Computed values

Pt$_4$Ni$_5$ (space group C2/m, No. 12), spins alternating (010) planes
functional: DFT (PBEsol)
remark: doubtful: the run may have ended in a false, metastable or unconverged electronic or spin state
volume: 13 A^3/atom

TiVNb$_{16}$ (space group C2/m, No. 12)
functional: MACE-MPA-0 (machine-learned potential)
volume: 18 A^3/atom

C$_6$H$_6$N$_2$OS$_2$ (space group P2$_1$, No. 4), at 0.5 GPa
functional: r2SCAN+D3(BJ)
volume: 11 A^3/atom
measured: C6H6N2OS2 (P21) at ambient pressure: volume 11.79 Å³/atom (203 K, diffraction)

Fe$_5$PtPdNi (space group Amm2, No. 38), +0.5% biaxial strain in the (001) plane
functional: EAM (force field)
volume: 12 A^3/atom

Zr2FeRh (space group Cmmm)
functional: DFT (PBEsol)
volume: 16 A^3/atom

spinel nickel germanate, at 2.5 GPa
functional: DFT (PBEsol)
volume: 10 A^3/atom

Sr$_2$MgPb$_3$ (space group Cm, No. 8)
functional: DFT (PBEsol)
volume: 32 A^3/atom

Rh3Co4Ag (space group Cm)
functional: r2SCAN meta-GGA
remark: doubtful
volume: 13 A^3/atom

Mg$_2$Cd$_5$Se$_2$Te$_5$ (space group R3m, No. 160)
functional: r2SCAN meta-GGA
volume: 33 A^3/atom

Rh3Ni (space group P63/mmc), at 8 GPa
functional: CHGNet 0.3.0 (machine-learned potential)
volume: 13 A^3/atom

Fe$_3$Pt$_{12}$Al (space group P4/mmm, No. 123)
functional: r2SCAN meta-GGA
remark: not the ground state
volume: 15 A^3/atom

WAu$_5$ (space group P$\bar{6}$2m, No. 189), -1.2% biaxial strain in the (0001) plane
functional: PET-OMAD-S (machine-learned potential)
volume: 16 A^3/atom

NbZnNO (space group P4/nmm, No. 129)
functional: HSE06 hybrid DFT
volume: 11 A^3/atom

BaZrPbO$_5$ (space group C2/c, No. 15), -1% biaxial strain in the (100) plane
functional: DFT (PBEsol)
volume: 16 A^3/atom

C$_7$H$_5$Sb (space group Pc, No. 7)
functional: rVV10
remark: doubtful: the cell isn't fully relaxed
volume: 13 A^3/atom

BaPb$_3$ (space group R$\bar{3}$m, No. 166), +0.75% uniaxial strain along [0001]
functional: r2SCAN meta-GGA
volume: 34 A^3/atom

FeCoSe$_3$ (space group Cmc2$_1$, No. 36)
functional: SevenNet-l3i5 (machine-learned potential)
volume: 16 A^3/atom

HfSnTe4 (space group P-3m1)
functional: r2SCAN+D3(BJ)
volume: 32 A^3/atom

Cr$_9$Ir (space group C2/m, No. 12)
functional: PET-OMat-S (machine-learned potential)
volume: 12 A^3/atom

C$_2$H$_6$Zn (space group P2$_1$/c, No. 14)
functional: DFT-LDA
volume: 8 A^3/atom

In$_6$WO$_{12}$ (space group R$\bar{3}$, No. 148), +1.2% uniaxial strain along [0001]
functional: r2SCAN meta-GGA
volume: 12 A^3/atom
measured: unstrained In6WO12 (R-3): volume 12.19 Å³/atom (diffraction)

W$_2$SnS$_5$Te (space group Cm, No. 8)
functional: rev-vdW-DF2
volume: 21 A^3/atom

WSn2Se6 (space group P-6m2)
functional: r2SCAN+rVV10
volume: 25 A^3/atom

NbPt6Sn (space group P4/mmm)
functional: DFT (PBEsol)
volume: 16 A^3/atom

PtAu$_3$Pd$_3$Al (space group C2/c, No. 15)
functional: EAM (force field)
volume: 16 A^3/atom

MoCo (space group Pnma, No. 62)
functional: HISS
volume: 12 A^3/atom

La$_2$PbSnO$_6$ (space group R3, No. 146)
functional: DFT (PBEsol)
volume: 16 A^3/atom

TaNbGaC (space group Pm, No. 6)
functional: DFT (PBEsol)
volume: 14 A^3/atom

ordered W$_{0.25}$Mo$_{0.75}$Se$_2$ (space group P$\bar{6}$m2, No. 187)
functional: vdW-DF2
volume: 23 A^3/atom

In$_2$Al$_4$As$_5$Bi (space group P3m1, No. 156), -2.25% biaxial strain in the (0001) plane
functional: AM05
volume: 25 A^3/atom

RbTe (space group P-62m), at 2 GPa
functional: HSE06 hybrid DFT
volume: 43 A^3/atom

Zr$_2$VNi$_4$Si$_4$ (space group Imm2, No. 44)
functional: DFT (PBEsol)
volume: 13 A^3/atom